First-principles data

We ran HSE06 on KIrF6 (R-3m) and found that its calculated band-gap energy is 1.88 eV.

When MgCd3Te4 (P-43m) is calculated with PBEsol+D3(BJ), the calculated band-gap energy is 1.27 eV.

When the (110) surface plane of Ta2AuAl (P4mm) (6.0 Å film) is calculated with HSEsol, the calculated band-gap energy is 0.00 eV.

When PdSnSe4 (C2/m) is calculated with LDA, the calculated band-gap energy is 0.00 eV.

When Pt4NiAl2Co3 (Amm2) is calculated with HSE06, the calculated band-gap energy is 0.00 eV.

When the (010) surface of CoSn4 (Ccce) (11.5 Å film) is calculated with LDA, the calculated band-gap energy is 0.00 eV.

When the (100) surface plane of BaBF5 (Pmn21) (5.0 Å film) is calculated with HSE06, the calculated band-gap energy is 8.99 eV.

When a (100)-oriented slab of ScPd7Ge2 (about 8 Å thick (on the ordered crystal's own axes), with Cu for the outermost Pd) is calculated with r²SCAN, the calculated band-gap energy is 0.00 eV.

We ran r²SCAN on PbBiAsO6 (P312) and found that its calculated band-gap energy is 1.13 eV.

When the (11-20) surface plane of Cd3ZnS2Te2 (P3m1) (6.4 Å film) is calculated with N12-SX, the calculated band-gap energy is 2.66 eV.

We ran r²SCAN on the (001) surface plane of Ta2Sn (I4/mmm) (9.0 Å film) and found that its calculated band-gap energy is 0.00 eV.

When VPd2Zn (P4/mmm) is calculated with MS-B86bl, the calculated band-gap energy is 0.00 eV.

We ran r²SCAN on BaAgSF (P4/nmm) and found that its calculated band-gap energy is 1.90 eV.

We ran HSEsol on the (10-10) surface of AuCuSn2 (P-3m1) (11.0 Å film) and found that its calculated band-gap energy is 0.00 eV.

When VCo (Pm-3m) is calculated with PBEsol+DMFT, the calculated band-gap energy is 0.00 eV.

Measurements on bulk Zn2NBr (Pna21) find a band gap of 3.28 eV. When the (100) surface of Zn2NBr (Pna21) (15.5 Å film) is calculated with HISS+SOC, the calculated band-gap energy is 3.32 eV.